DFT results

DFT (PBE) run on RuCoSi4 (R-3m) finished: volume = 14.0 Å³ per atom
DFT (PBE) run on YAlO3 (R-3c), -1% biaxial strain in the (0001) plane finished: volume = 10.2 Å³ per atom; vs experiment: unstrained YAlO3 (P63/mmc): volume 12.34 Å³/atom (diffraction)
PBE+U run on F₄FeMn (P4̄m2) finished: volume = 12.1 Å³ per atom
DFT (PBE) run on ordered Mg₀.₅Zn₀.₅O (P4/mmm), [110] axis strained uniaxially by -0.8% finished: volume = 9.9 Å³ per atom
optB86b-vdW run on AlN₃Sc₂ (I4/mmm), [110] axis strained uniaxially by +3% finished: volume = 10.7 Å³ per atom
MACE-MPA-0 (machine-learned potential) run on InNiSn₂ (P6̄m2) finished: volume = 23.0 Å³ per atom
SCAN run on Nb (Im-3m), at 6 GPa finished: volume = 17.2 Å³ per atom; vs experiment: Nb (Im-3m) at ambient pressure: volume 18.56 Å³/atom (diffraction)
DFT (PBEsol) run on trimanganese silicide (Pm3̄m) finished: volume = 11.1 Å³ per atom; vs experiment: Mn3Si (Fm-3m): volume 11.71 Å³/atom (diffraction)
rev-vdW-DF2 run on Hf₂S₃Se₃Zr (P3m1), -1.5% isotropic strain within the (0001) plane finished: volume = 23.0 Å³ per atom
DFT-LDA run on 3R-MoS2 (R3m), +0.8% uniaxial strain along [11-20] finished: volume = 16.9 Å³ per atom; vs experiment: unstrained MoS2 (R3m): volume 17.68 Å³/atom (diffraction)
DFT (PBEsol) run on AgFSeSr (P4/nmm) finished: volume = 19.6 Å³ per atom
PET-OMat-S (machine-learned potential) run on PbZnTe2 (R-3m), at 3 GPa finished: volume = 27.7 Å³ per atom
DFT (PBEsol) run on ordered Hf₀.₅Zr₀.₅GeO₄ (P2), -1% isotropic strain within the (100) plane finished: volume = 12.1 Å³ per atom
vdW-DF-cx run on ClPZr (P4̄m2), under 1 GPa pressure finished: volume = 21.0 Å³ per atom
DFT (PBEsol) run on tin triphosphide (R3̄m), [0001] axis strained uniaxially by +4.5% finished: volume = 20.7 Å³ per atom; vs experiment: unstrained SnP3 (R-3m): volume 20.65 Å³/atom (diffraction)
CHGNet 0.3.0 (machine-learned potential) run on ordered In₀.₆Ga₀.₄As (I4̄m2), -1.5% isotropic strain within the (100) plane finished: volume = 27.0 Å³ per atom